Measurements on SrCrO4 (P21/c) find a formation enthalpy of -1435 kJ/mol (monoclinic). When monazite-type strontium chromate is calculated with rev-vdW-DF2, the formation energy is -2.57 eV/atom.
When Ba3P3O10Cl in Pca21 is calculated with RPBE, the formation energy is -2.56 eV/atom.
We ran revPBE on Rb2AgVS4 in Fddd and found that its formation energy is -0.96 eV/atom.
We ran r²SCAN on ThSi2-type barium digermanide and found that its formation energy is -0.58 eV/atom.
When GdSi in Pnma is calculated with GGA-PBEsol, the formation energy is -0.87 eV/atom.
Measurements on Ca5(PO4)3F (P63/m) find a formation enthalpy of -13744 kJ/mol for Ca10(PO4)6F2, or -3.3916 eV/atom (fluoroapatite, single crystal, 298 K). We ran r²SCAN on Ca5(PO4)3F in P63/m and found that its formation energy is -3.26 eV/atom.
We ran optB86b-vdW on CeCo3B2 in P6/mmm and found that its formation energy is -0.51 eV/atom.
When AuSn (P63/mmc) is measured, the formation enthalpy is -30.5 kJ/mol (hexagonal, 298 K). We ran GGA-PBE on delta-AuSn in P63/mmc and found that its formation energy is -0.18 eV/atom.
When SrGa2S4 in Fddd is calculated with HSE, the formation energy is -1.31 eV/atom.
We ran HSE06+D3 on ZrIr in Pm-3m and found that its formation energy is -0.89 eV/atom.
We ran PET-OMat (a learned potential that was trained on PBE), at its own relaxed structure and not DFT's on Heusler Ru2TiSn in Fm-3m and found that its formation energy is -0.56 eV/atom.
We ran PBE+D3 on Na2In2GeSe6 in Cc and found that its formation energy is -0.67 eV/atom.
As measured, BaSO4 (Pnma) has a formation enthalpy of -1473.2 kJ/mol, or -2.5448 eV/atom (298 K). We ran rVV10 on barite (barium sulfate) and found that its formation energy is -2.35 eV/atom.
Experimentally, RhPb (P6/mmm) has a formation enthalpy of -33 kJ/mol (high-temperature direct synthesis calorimetry). When CoSn-type RhPb is calculated with PBE+D3, the formation energy is -0.04 eV/atom.
Experimentally, Ca2Fe2O5 (Pnma) has a formation enthalpy of -2133.8 kJ/mol, or -2.4573 eV/atom (298 K). We ran BEEF-vdW on brownmillerite-type dicalcium ferrite and found that its formation energy is -2.16 eV/atom.
When Rb3Ti3O(PO4)3(P2O7) in Pca21 is calculated with revPBE, the formation energy is -2.38 eV/atom.
We ran r2SCAN+D3 on half-Heusler ZrCoSb in F-43m and found that its formation energy is -0.80 eV/atom.
When barium magnesium fluoride in Cmc21 is calculated with GGA-PBEsol, the formation energy is -3.72 eV/atom.
We ran PBE0 on perovskite praseodymium scandate and found that its formation energy is -3.64 eV/atom.
When calcite-type VBO3 in R-3c is calculated with rev-vdW-DF2, the formation energy is -2.46 eV/atom.
When delafossite palladium cobaltate is calculated with r2SCAN0, the formation energy is -1.20 eV/atom.
When Cs2ZnGe3Se8 in P212121 is calculated with optB86b-vdW, the formation energy is -0.65 eV/atom.
We ran LDA on potassium hexaboride in Pm-3m and found that its formation energy is -0.02 eV/atom.
We ran BEEF-vdW on α-sodium iridate and found that its formation energy is -1.23 eV/atom.